rhombohedral Fe1 La2 Li1 O6 (R-3) was studied in HSE, where its theoretical minimum vertical gap between the valence and conduction bands equals 2.88 eV, its ρ equals 6.49 g cm⁻³ and its energy above the convex hull of competing phases equals 26 meV per atom.
Within r²SCAN+U, monoclinic Cu1 F6 Ti1 (P2_1/c) is found to have a volume per atom of 12.8 Å³ per atom.
Within r²SCAN+rVV10, orthorhombic ordered LiIn0.4Al0.6S2 (C222) is found to have a heat of formation of -1.33 eV atom⁻¹.
BaReF6 (R-3) was studied in r²SCAN (remark: the magnetic order is undecided), where its magnetic moment equals 0.00 μ_B/atom.
Within GGA-PBE, orthorhombic Cl3 Cs1 Cu2 (Cmcm) is found to have a theoretical bandgap of 1.91 eV. In experiments on Cl3 Cs1 Cu2 (Cmcm), the optical gap is 4.33 eV (film, 90 K, optical absorption).
tetragonal Ag5 Zr6 (I4/mmm) was studied in r²SCAN, where its bulk modulus equals 108 GPa.
Within r²SCAN+rVV10, rhombohedral Mg1 O4 P1 Rb1 (R-3) is found to have a G-modulus of 31 GPa and a Young modulus of 81 GPa.
triclinic B5 Gd2 Pt12 (P1) was studied in r²SCAN, where its ρ equals 16.09 g cm⁻³, its energy above the convex hull of competing phases equals 29 meV per atom, its energy of cohesion equals 6.26 eV atom⁻¹ and its DOS(E_F) equals 0.30 per eV per atom.
γ-FeO(OH) (Cmc21) was studied in r²SCAN+U, where its ρ equals 3.95 g cm⁻³ and its energy above the convex hull of competing phases equals 25 meV per atom. Experiment gives it a density of 3.96 g/cm³ (lepidocrocite, γ, calculated from X-ray cell).
Within HSE, rhombohedral Bi1 Co1 O3 (R-3) is found to have a theoretical minimum vertical gap between the valence and conduction bands of 3.34 eV.
Within HSE, RbK5S3 (Imm2) is found to have a theoretical bandgap of 3.25 eV.
monoclinic La2 N1 O5 Re1 (Pc) was studied in r²SCAN, where its theoretical bandgap equals 2.84 eV.